Te (tellurium) [C2/m], at 1 GPa
functional: PBEsol+SOC
computed band gap: 0.00 eV
measured: Te (hexagonal, P3121) at ambient pressure: band gap 0.34 eV

cubic barium zirconate [Pm-3m], started as Pm-3m
functional: GW (G0W0 from PBE)
computed band gap: 4.61 eV
measured: band gap 5.02 eV (powder, diffuse reflectance)

Ga3AlSbPAs2 [Pm], +1.5% biaxial strain in the (001) plane
functional: PBE0@PBE
computed band gap: 1.70 eV

NaLiNb2O4 [P-3m1]
functional: GW (G0W0 from PBE)
computed band gap: 2.22 eV